Simulation summary

a calculation of Ce³⁺'s light (r²SCAN+U ΔSCF and a learned potential's force constants) run on SrCaBN2Cl (Pnma) finished: width of each of Ce³⁺'s two emission bands at 300 K = 343 meV
a calculation of Ce³⁺'s light (PBEsol ΔSCF and a learned potential's force constants) run on LaGdSiO5 (P21/c, #14) finished: width of each of Ce³⁺'s two emission bands at 300 K = 319 meV
a calculation of Ce³⁺'s light (PBEsol ΔSCF and a learned potential's force constants) run on Gd3Al4SiO11N (F222, #22), site: Gd5 finished: width of each of Ce³⁺'s two emission bands at 300 K = 273 meV
a calculation of Ce³⁺'s light (r²SCAN+U ΔSCF and a learned potential's force constants) run on La2Mg3Si3O12 (I41/acd, #142) (remark: in a strongly distorted host) finished: width of each of Ce³⁺'s two emission bands at 300 K = 268 meV